DFT results

| Compound | Symmetry | Case | Functional | Remark | Result | observed |
|---|---|---|---|---|---|---|
| ZrTiCu₄In₂ | P4/mmm | - | DFT-PBEsol | - | N(E) within ~0.2 eV of EF 0.415 states/eV per atom; polycrystalline shear modulus in the Voigt-Reuss-Hill approximation 55.47 GPa; E_Hill 146.3 GPa; c11 230.3 GPa; c12 56.43 GPa; c13 117.3 GPa | - |
| TiMo₂NbC₄ | Pmm2 | - | MACE-MPA-0 (machine-learned potential) | - | frequency of the lowest Γ-point optical mode (negative values denote imaginary frequencies) -34.31 1/cm | - |
| Zr₂VB₄ | Immm | -2.4% biaxial strain in the (001) plane | r²SCAN+rVV10 | - | cell volume per atom 11 Å3/atom | - |
| Ag₂O₃ | Fdd2 | - | DFT-PBEsol | - | calculated band gap 0.4 eV | - |
| Ge2SiC | P-4m2 | - | TASK | - | N(E) within ~0.2 eV of EF 0.026 states/eV per atom | - |
| In₃Al₂N₅ | Imm2 | - | DFT-r2SCAN | - | frequency of the highest optical mode at Γ in the computed cell 717.2 1/cm | - |
| NbCdCl₄ | C2/m | - | rVV10 | - | N(E) within ~0.2 eV of EF 0.287 states/eV per atom; polycrystalline shear modulus in the Voigt-Reuss-Hill approximation 7.07 GPa; E_Hill 18.19 GPa; Poisson's ratio (Hill) 0.286 | - |
| ScZn₃InO₆ | R3m | - | DFT-r2SCAN | without LO-TO splitting | highest-frequency Γ mode without LO–TO splitting 675 1/cm | - |
| Sr₂ScAg₃ | P4/mmm | - | DFT-HSE06 | - | N(E) within ~0.2 eV of EF 0.671 states/eV per atom | - |
| HfAgGa | Amm2 | - | DFT-r2SCAN | - | cell volume per atom 18 Å3/atom | - |
| wurtzite ZnTe | P63mc | - | optB88-vdW | - | cell volume per atom 29 Å3/atom | volume 27.59 Å³/atom (diffraction) |
| Cu₂InGaS₄ | I4̄ | -1.5% uniaxial strain along [110] | DFT (LDA) | - | energy relative to the unstrained structure 1.259 meV atom⁻¹; uniaxial stress (tension positive) -1.408 GPa | - |
| SrZrPd2 | P4/mmm | -1% biaxial strain in the (001) plane | DFT-r2SCAN | - | unit-cell edge length a 3.417 angstrom; avg. NN distance rNN 2.943 angstrom; minimum distance from Zr to its nearest neighbors 2.812 angstrom; longest Zr bond length in the first coordination shell 2.812 angstrom | - |
| MoCoRh₅Pb | Pmmm | on the lattice of MoCoRh5Ga | PET-OMat-S (machine-learned potential) | - | frequency of the lowest Γ-point optical mode (negative values denote imaginary frequencies) 113.9 1/cm | - |
| NaLi3Sr2O4 | Cm | - | HSE06+BSE | - | refractive index at 589 nm including excitonic effects 1.925 | - |
| Sn₅Si₇ | P3m1 | - | DFT-r2SCAN | - | unit-cell edge length a 4.170 angstrom; cell length c 20.66 angstrom; ρ 4.217 g/cm³; avg. NN distance rNN 2.519 angstrom | - |
| Ni2AgIn | P4/mmm | - | SCAN | doubtful | average Fermi velocity 4.585 10⁵ m/s | - |
| ScAuS2 | P3m1 | - | vdW-DF3-opt1 | - | heat of formation -1.2 eV per atom | - |
| MoO₂I₂ | C2/c | at 4 GPa | DFT-HSE06 | - | N(E) within ~0.2 eV of EF 0.067 states/eV per atom | - |
| In₂Au₃Sb₅ | R3m | - | PET-OMAD-S (machine-learned potential) | - | bulk modulus 54 GPa | - |
| Na3InI6 | R-3 | - | PET-OMAD-S (machine-learned potential) | - | heat of formation -1.1 eV per atom | - |
| Hf3TiN3 | R3m | - | HSEsol | - | cell volume per atom 12 Å3/atom | - |
| ScZn3AlO6 | R3m | - | DFT-r2SCAN | - | me* 0.36 m₀ | - |
| In3GaP4 | P3m1 | - | MACE-MPA-0 (machine-learned potential) | - | heat of formation -0.3 eV per atom | - |
| Ca₅Se₄Te | Immm | - | DFT-PBEsol | - | frequency of the lowest Γ-point optical mode (negative values denote imaginary frequencies) 65.62 1/cm; relative permittivity εr (electronic contribution, averaged over directions) 6.083; directionally averaged long-wavelength refractive index 2.466 | - |
| CsY₂TlSe₄ | P6̄m2 | +1% uniaxial strain along [0001] | PET-MAD-S 1.6 (machine-learned potential) | - | cell volume per atom 31 Å3/atom | - |
| NaLiCuPS₄ | I4̄ | - | HSEsol | - | bulk modulus 43 GPa | - |
| AlGeP | P3m1 | on the lattice of AlSiP | WC | - | calculated band gap 0.5 eV | - |
| CaPd2AgZn2 | P-3m1 | - | r²SCAN+rVV10 | - | cell volume per atom 18 Å3/atom | - |
| Mo₄Ag | I4/m | - | DFT-PBEsol | - | frequency of the lowest Γ-point optical mode (negative values denote imaginary frequencies) 135.2 1/cm; ab-plane electron-phonon resistivity at room temperature 46.76 micro-ohm cm; phonon-limited electrical resistivity ρc at room temperature 35.30 micro-ohm cm; electron-phonon coupling constant λ 0.860; mean free path of electrons at room temperature 2.816 nm | - |
| SrMgZn₂Ga | Imm2 | - | DFT-r2SCAN | - | cell volume per atom 22 Å3/atom | - |
| Ba3SrTe2Br4 | Pm | - | rVV10 | - | heat of formation -2.2 eV per atom | - |